Simulation summary

SevenNet-0 (machine-learned potential) run on GaScO3 in R3m, No. 160 (remark: doubtful: the cell is unstable against strain in DFT) finished: single-crystal elastic constant C11 = 227.3 GPa, single-crystal elastic constant C12 = 216.7 GPa, single-crystal elastic constant C13 = 65.23 GPa, single-crystal elastic constant C33 = 289.6 GPa, single-crystal elastic constant C44 = 46.60 GPa
PBEsol run on GeSi5 in C2/m, No. 12, (100) biaxial strain, ε = +1.2% finished: lattice parameter a = 14.28 Å, b = 3.901 Å, c = 9.328 Å, ρ = 2.840 g/cm3, average nearest-neighbor distance = 2.367 Å, shortest Ge–neighbor distance in the first coordination shell = 2.399 Å
RPBE run on cubic Laves phase HfV2 finished: atomic volume = 16.8 Å3/atom [expt.: volume = 16.87 Å³/atom (diffraction)]
PBE run on SiGe in P-6m2, No. 187, (10-10) biaxial strain, ε = -1% finished: atomic volume = 21.7 Å3/atom
r2SCAN run on KGaSe2 in I-42d, No. 122 finished: mh* (harmonic average over directions) = 0.595 m_e
r2SCAN+D3(BJ) run on TaMo3S7Te in Cm, No. 8, -1.5% equibiaxial strain in (100), other strain components zero (remark: doubtful) finished: DOS near EF (about ±0.4 eV) = 0.251 states/eV per atom
PBEsol run on LaLuTa2O8 in C2, No. 5 finished: atomic volume = 12.6 Å3/atom
HSEsol run on LaSi2NbO8 in I-4m2, No. 119 finished: theoretical band-gap energy = 3.76 eV